Calculated properties

tetragonal UGeO₄ [I4₁/amd, No. 141] | PBEsol+SOC (remark: doubtful) | theoretical energy band gap: 0.00 eV
Ni2Cu7 [Immm] | MACE-MPA-0 (machine-learned potential) | G_VRH: 55.27 GPa | Hill-averaged Young's modulus: 147.1 GPa | ν_H: 0.330 | isotropic aggregate V_P: 4.970 km/s | polycrystalline shear wave velocity: 2.502 km/s | elastic-constant Debye temperature T_D: 367.4 K
monoclinic C₆H₈N₂O₂S [P2₁/c, No. 14] | rVV10 (remark: doubtful) | electron effective mass m*: 1.85 m0
Cr3Si-type V₃Pt, at 3 GPa | HSE06 | theoretical energy band gap: 0.00 eV [measured: V3Pt (A15, Pm-3n) at ambient pressure: band gap 0 eV (a metal, no gap)]
downeyite (selenious anhydride), at 4.5 GPa | PBEsol+D3(BJ) | cell volume per atom: 12.6 Å³ per atom [measured: SeO2 (P42/mbc) at ambient pressure: volume 14.65 Å³/atom (173 K, diffraction)]
CsAgS3 [C2/c], +2% biaxial strain in the (001) plane | PET-OMat-S (machine-learned potential) | cell volume per atom: 31.7 Å³ per atom
trigonal InAlWO₆ [P-31c, No. 163], (11-20) plane strained biaxially by +2.4% | r²SCAN | electron effective mass m*: 0.95 m0
orthorhombic Cu₂GaAlSe₄ [Aem2, No. 39], (001) plane strained biaxially by +2.4% | HSE06 | theoretical energy band gap: 0.83 eV [measured: unstrained CuAl0.5Ga0.5Se2 (alloy): band gap 2.21 eV (single crystal, 10 K, from A exciton series, wavelength-modulated reflectivity)]
sigma-Ta₂Al | PBEsol | density of states within about 0.4 eV of the Fermi energy: 0.628 states/eV per atom
tetragonal Rh₈Ge [I4/mmm, No. 139] | PBEsol | density of states within about 0.2 eV of the Fermi energy: 1.464 states/eV per atom | G_VRH: 105.2 GPa | Hill-averaged Young's modulus: 279.9 GPa | C11: 450.0 GPa | C12: 160.5 GPa | C13: 215.8 GPa
monoclinic VNi₂Si [P2₁/m, No. 11] | r²SCAN | ρ: 7.125 g/cc | mean nearest-neighbour (NN) spacing: 2.340 Å | a: 4.905 Å | cell parameter along the b axis: 3.726 Å | c-axis lattice parameter: 5.195 Å | lattice angle β of the conventional cell: 105.4 deg
monoclinic Pt₇In₃ [C2/m, No. 12], +0.8% axial strain in the [010] direction | r²SCAN | density of states within about 0.2 eV of the Fermi energy: 0.521 states/eV per atom | E(ε) − E(0): 0.396 meV/atom | axial stress under uniaxial loading (tensile positive): 0.956 GPa